{"compound": "hexagonal ZnIn₂SnO₆", "space_group": "P6̄m2, no. 187", "method": "PBEsol", "volume [Å³/atom]": 13}
{"compound": "rhombohedral AgAl", "space_group": "R3̄m, no. 166", "method": "PBE", "volume [Å³/atom]": 17}
{"compound": "Al2B4N5As", "space_group": "P3m1", "system": "at 1.5 GPa", "method": "PBE+D3(BJ)", "volume [Å³/atom]": 10}
{"compound": "trigonal MoSiC₂", "space_group": "P3m1, no. 156", "system": "4 GPa", "method": "PET-MAD-S 1.6 (machine-learned potential)", "volume [Å³/atom]": 11}
{"compound": "tetragonal CuS", "space_group": "P4₂/mmc, no. 131", "system": "[110] axis strained uniaxially by +1.5%", "method": "MACE-MPA-0 (machine-learned potential)", "volume [Å³/atom]": 18, "observed": "unstrained CuS (P63/mmc): volume = 17.01 Å³/atom (diffraction)"}
{"compound": "Al2Ge4O11", "space_group": "P-1", "method": "rev-vdW-DF2", "volume [Å³/atom]": 14}
{"compound": "CuPt-ordered In₀.₅Ga₀.₅As", "method": "PBEsol", "volume [Å³/atom]": 25}
{"compound": "monoclinic Tl₂SnTe₃", "space_group": "C2/m, no. 12", "system": "(001) in-plane biaxial strain of -1.2%", "method": "LDA", "volume [Å³/atom]": 33}
{"compound": "tetragonal Sr₂TiPbO₆", "space_group": "P4/mmm, no. 123", "method": "PBE", "volume [Å³/atom]": 14}
{"compound": "Hf3TiC4", "space_group": "Cmmm", "method": "PET-MAD-S 1.6 (machine-learned potential)", "volume [Å³/atom]": 12}
{"compound": "In4GaAlN6", "space_group": "P3m1", "method": "PBE", "volume [Å³/atom]": 14}
{"compound": "CaMgO4", "space_group": "P21/c", "method": "PBEsol", "volume [Å³/atom]": 11}